Calculated properties

crystal & symmetry & case & method & remark & net magnetic moment [μB/atom] & measured \\
\hline
monoclinic Mo2F5 & C2/c, #15 & keeping the Cr2F5 lattice & DFT-PBEsol & - & 1.0 & - \\
rhombohedral Bi2FeAlO6 & R3, #146 & ε_biax = +3% in the (0001) plane, all other strains zero & DFT-PBEsol & not the ground state & 0.5 & - \\
InNiF4 & Pbcn & - & DFT-r2SCAN & - & 0.0 & - \\
HfV3O8 & Pmmm & on the lattice of TiV3O8 & DFT-r2SCAN & - & 0.2 & - \\
Co4N & Pm-3m & spins ferromagnetic & DFT-PBEsol & - & 1.2 & - \\
Co5Ag6Cu & P3m1 & -3.6% biaxial strain in the (10-10) plane, other dimensions held & DFT-PBE & - & 0.7 & - \\
Heusler FeCo2In & - & uniaxial ε_[111] = +2%, ε⊥ = 0 & DFT-PBE & - & 1.3 & - \\
PbFe2SnO6 & P4/mmm & at 6 GPa & SCAN & - & 0.7 & - \\
orthorhombic Mn5FeGe2 & Amm2, #38 & - & WC & - & 1.1 & - \\
monoclinic Co2Pt2PdNi & C2/m, #12 & - & DFT-PBE & - & 0.9 & - \\
cubic nickel (Ni) & Fd-3m, #227 & - & DFT (LDA) & doubtful & 0.3 & Ni (fcc, Fm-3m): saturation moment per atom = 0.61 μB (298 K) \\
cubic NbCo3 & Pm-3m, #221 & keeping the NbRu3 lattice & DFT (LDA) & - & 0.4 & unstrained NbCo3 (C15, Fd-3m): saturation moment per atom = 0.128 μB \\
monoclinic LiAgFeTe2 & C2/m, #12 & at a pressure of 3 GPa & DFT (LDA) & not the ground state & 0.6 & - \\
beta-manganese(IV) oxide & - & at a pressure of 5 GPa & optB86b-vdW & - & 1.0 & - \\
monoclinic CrTiCN & Pm, #6 & - & DFT-r2SCAN & - & 0.0 & - \\
orthorhombic FeCoPtNi & Pmmm, #47 & (001) in-plane biaxial strain of +2% & DFT-r2SCAN & - & 1.5 & unstrained Fe0.25Co0.25Ni0.25Pt0.25 (alloy, Fm-3m): saturation moment per atom = 1.464 μB (magnetization isotherm at 50 K) \\
orthorhombic manganomanganic oxide (Mn3O4) & Fdd2, #43 & - & DFT-PBEsol & - & 0.0 & Mn3O4 (spinel): saturation moment per atom = 0.264 μB \\
monoclinic Pb4MnS2Te3 & C2/m, #12 & (001) in-plane biaxial strain of +3% & DFT-PBE & - & 0.5 & - \\
beta-LiVAsO5 & - & uniaxial ε_[100] = +1.5%, ε⊥ = 0 & DFT-PBE & - & 0.1 & - \\
tetragonal MnNiAgAl & P4mm, #99 & - & LAK & - & 0.9 & - \\
tetragonal FePtNi6 & P4/mmm, #123 & uniaxial strain ε = +3% along [110] & DFT-r2SCAN & - & 1.0 & - \\
TaCoNiSi2 & I-4m2 & on the lattice of HfCoNiSi2 & DFT-PBEsol & - & 0.2 & - \\
tetragonal Ca2TiCrO6 & P4/mmm, #123 & - & DFT (LDA) & - & 0.2 & - \\
hexagonal RbK2Ni3F9 & P63/mmc, #194 & - & DFT-r2SCAN & - & 0.0 & - \\
Fe2PCl & - & two-dimensional crystal & DFT-HSE06 & - & 1.5 & - \\
manganous bromide (MnBr2) & - & two-dimensional crystal, under an in-plane biaxial strain of +0.5% & r2SCAN0 & - & 1.7 & - \\
rhombohedral BaCo2SbAsO8 & R3, #146 & keeping the BaCo2AsPO8 lattice & DFT-r2SCAN & - & 0.5 & - \\
HfZr2VO8 & Amm2 & - & DFT-PBEsol & - & 0.1 & - \\
tetragonal YAgVO4 & P4/nmm, #129 & - & DFT-r2SCAN & - & 0.0 & - \\
orthorhombic Fe3NiB2 & Fmm2, #42 & - & DFT-PBE & - & 1.1 & - \\
cubic Fe3Sn & Fm-3m, #225 & - & DFT-PBEsol & - & 1.5 & Fe3Sn (P63/mmc): saturation moment per atom = 1.7 μB (single crystal, 2 K, SQUID magnetometry) \\
monoclinic CoAuAg6In4 & Cm, #8 & - & DFT (LDA) & - & 0.1 & - \\